Calculated properties

r2SCAN gives HfZrO4 (space group Pc) (+1% biaxial strain in the (001) plane) a computed smallest direct gap of 4.654 eV.
HLE17 predicts that Fr3OBr (space group P63/mmc, No. 194) has a mean electron mass of 0.36 m_e.
optB88-vdW gives ZrPt2Se5Te (space group Cm) a hole mass (harmonic mean over directions) of 0.677 m_e.
r2SCAN predicts that TiTaSi2 (space group P2/m, No. 10) (lattice parameters set to TiTaAl2 values) has a density of states within about 0.2 eV of the Fermi level of 0.765 states/eV per atom and a mean Fermi velocity of 4.345 10⁵ m/s.
MS-PBEl gives L12 CrNi3 (space group Pm-3m, No. 221) (uniaxial strain ∥ [001]: -1%) a net moment of 0.55 μB/atom.
r2SCAN+D3(BJ) gives ordered As0.5P0.5Bi2 (space group Cm, No. 8) a volume of 31.0 Å³/atom.
AM05 gives ZnSbP (space group I212121) a density of states within about 0.2 eV of the Fermi level of 0.015 states/eV per atom.
MACE-MPA-0 (machine-learned potential) gives V6CO2 (space group P-31m, No. 162) a volume of 13.3 Å³/atom.
HSE06 predicts that Ba2As2O7 (space group Imma, No. 74) has an energy of formation of -1.77 eV/atom.
r2SCAN gives KNa2Au3SbP (space group R3m, No. 160) a hole mass (harmonic mean over directions) of 0.208 m_e.
r2SCAN+D3(BJ) predicts that HfV3S3Se5 (space group Pm, No. 6) has a density of 5.559 g/cm³, a mean distance to the nearest neighbour of 2.427 Å, a lattice constant a of 6.033 Å, a lattice constant b of 3.428 Å, a lattice constant c of 11.88 Å and a β of the conventional cell of 90.12 °.
PBEsol gives ordered Ga0.4Sc0.6N (space group R3m, No. 160) a lowest optical phonon at the zone centre (negative if imaginary) of 54.78 cm⁻¹, a mean electronic relative permittivity of 6.764, a long-wavelength refractive index (mean over directions) of 2.601 and a birefringence (extraordinary less ordinary index) of -0.062.
As measured, MgLa (Pm-3m) has a volume of 31.29 Å³/atom (diffraction). HSE06 predicts that CsCl-type MgLa has a volume of 31.6 Å³/atom.
MACE-MPA-0 (machine-learned potential) gives Ti2V3Pd (space group R-3m) a volume of 15.1 Å³/atom.
r2SCAN predicts that Sc4RhPd3 (space group P4/mmm, No. 123) has a resistivity from phonons at 300 K (in the basal plane) of 12.26 μΩ cm, a resistivity from phonons at 300 K (along c) of 10.92 μΩ cm, an electron-phonon coupling constant λ of 0.276 and an electrons' mean free path at 300 K of 9.206 nm.
HSE12 gives AgCuZnSiSe4 (space group I-4, No. 82) a lowest optical phonon at the zone centre (negative if imaginary) of 52.42 cm⁻¹.